Computed values

DFT (PBEsol) run on Ti6CO2 [P-31m] finished: modulus of elasticity in shear = 84 GPa, modulus of elasticity in tension = 220 GPa
r2SCANh run on Ag18In9Al8BO36 [P-3m1] finished: bandgap calculated with spin–orbit coupling (SOC) = 1.83 eV, crystal density = 6.91 g/cm³, ΔE vs. competing phases = 174 meV per atom
DFT (r2SCAN) run on Sc3SiS2 [Cmcm] finished: cell volume per atom = 18 Å^3/atom
DFT (r2SCAN) run on ZrCuGa2 [P4/mmm] finished: elongation of the equilibrium morphology = 1.13, ECS flatness = 1, Wulff-averaged surface energy = 1.69 J/m^2, energy of formation for a particle 5 nanometres in size = -0.264 eV atom⁻¹, equilibrium morphology sphericity = 0.98
DFT (r2SCAN) run on hcp Tm, (20-23) surface finished: workfunction = 3.0 eV [expt.: Tm (hcp, P63/mmc): work function = 3.12 eV (thermionic)]
r2SCAN+rVV10 run on alpha-Th, (311) surface finished: workfunction = 3.4 eV [expt.: Th (Fm-3m): work function = 3.46 eV]
hybrid DFT (HSE06) run on ordered LaGa0.9375Al0.0625O3 [R-3] finished: bandgap calculated with spin–orbit coupling (SOC) = 5.62 eV, crystal density = 7.22 g/cm³, ΔE vs. competing phases = 17 meV per atom
DFT (r2SCAN) run on HfTa4Mo5 [R-3m] finished: Wulff-averaged surface energy = 2.786 J/m^2, ECS flatness = 1, elongation of the equilibrium morphology = 1, equilibrium morphology sphericity = 0.95, energy of formation for a particle 5 nanometres in size = 0.231 eV atom⁻¹
r2SCAN+rVV10 run on RuSi2 [Cmce], (101) surface finished: surface formation energy = 1.9 J/m^2
DFT (r2SCAN) run on Zn2SnSiN4 [Pmn21] finished: magnetic moment per atom = 0.0 μB/atom
DFT (r2SCAN) run on BaIr2Sb2 [P21/m] finished: crystal density = 10.93 g/cm³, ΔE vs. competing phases = 50 meV per atom, cohesive energy Ec = 4.85 eV atom⁻¹, N(EF) = 0.50 per eV per atom
DFT (r2SCAN) run on BaMgSbF [P4/nmm] finished: magnetic moment per atom = 0.0 μB/atom
DFT (r2SCAN) run on BaLa4Ag5 [P4/mmm], (001) surface finished: workfunction = 2.1 eV
r2SCAN+rVV10 run on TiCuGa2 [P4/mmm] finished: cell volume per atom = 14 Å^3/atom
r2SCANh run on Be7Cd8SnSi16As32 [I-4] finished: crystal density = 4.68 g/cm³, ΔE vs. competing phases = 75 meV per atom
DFT (r2SCAN) run on Cs4BaI6 [R-3c] finished: cell volume per atom = 55 Å^3/atom
RPBE run on Hf4BN2 [Cmcm], (001) surface (remark: on (001), next to Hf) finished: RPBE energy barrier for CO dissociation from the molecularly adsorbed state = 0.66 eV, RPBE dissociative adsorption energy of CO (adjacent fragments) = -4.21 eV, CO dissociation TS energy (RPBE) = -1.756 eV
DFT (r2SCAN) run on BiScO4 [Cmmm], (010) surface finished: surface formation energy = 0.7 J/m^2
DFT (r2SCAN) run on LaY2Pt9 [R-3m], (0001) surface (remark: on the Pt side of (0001), nearest to Pt) finished: dissociative adsorption barrier of gas-phase H2 (r2SCAN) = 0.009 eV
DFT (r2SCAN) run on Fe2Pt5 [C2/c] finished: modulus of elasticity in shear = 68 GPa, modulus of elasticity in tension = 185 GPa
DFT (r2SCAN) run on CaSn [Cmcm] finished: modulus of elasticity in shear = 26 GPa, modulus of elasticity in tension = 64 GPa
DFT (r2SCAN) run on Cr3Ni12Zn [P4/mmm] finished: magnetic moment per atom = 0.3 μB/atom
G0W0 from r2SCAN (with r2SCAN's spin-orbit coupling added) run on K2Pb2O3 [I213] finished: calculated spin-orbit-corrected G0W0 minimum direct gap = 2.32 eV, smallest vertical gap minus band gap by single-shot GW including spin-orbit effects = 0.02 eV
DFT (r2SCAN) run on Zr4Ru2In5 [P2/m], (10-1) surface finished: surface formation energy = 1.1 J/m^2
r2SCAN+rVV10 run on ordered ZnTe0.75Se0.25 [P-43m], As(i) finished: binding energy (BE) of one additional As atom = -2.56 eV, lattice volume expansion due to a single arsenic interstitial = 32.9 Å3, difference in total cell magnetic moment (with minus without one interstitial As atom) = 1 μB
a search for hops corrected in HSE06 (with a learned potential, which alone relaxed some or all structures) run on calcite-type VBO3, ion: H, by: interstitial, directions: 3 finished: 3D migration barrier of interstitial H (HSE06) = 1.282 eV
DFT (r2SCAN) run on Sr24Hf3WO32 [P4/mmm] finished: crystal density = 5.34 g/cm³, ΔE vs. competing phases = 54 meV per atom, cohesive energy Ec = 5.76 eV atom⁻¹
r2SCAN, from the Fermi surface run on Ni5Si3 [P63/mcm] finished: mean intraband plasma frequency = 3.59 eV
r2SCAN+rVV10 run on CuGa2AsTe2 [I-4m2], V(Ga)^× finished: total magnetic moment difference (cell with one vacancy minus perfect cell) = 0.00 μB
r2SCAN+D4 run on WNCl3 [P-1] finished: magnetic moment per atom = 0.0 μB/atom
RPBE run on MgNi2Ge2 [Cmcm], (001) surface finished: RPBE adsorption energy of C = 2.786 eV, ΔE_ads(CH3) at the RPBE level = 0.55 eV, DFT-RPBE adsorption energy of atomic carbon minus that of CH3 = 2.23 eV
DFT (r2SCAN) run on Hg2GeTe4 [I-4] finished: calculated bandgap = 0.5 eV [expt.: band gap = 0.4 eV (polycrystal, Goldsmid-Sharp estimate from the measured Seebeck maximum)]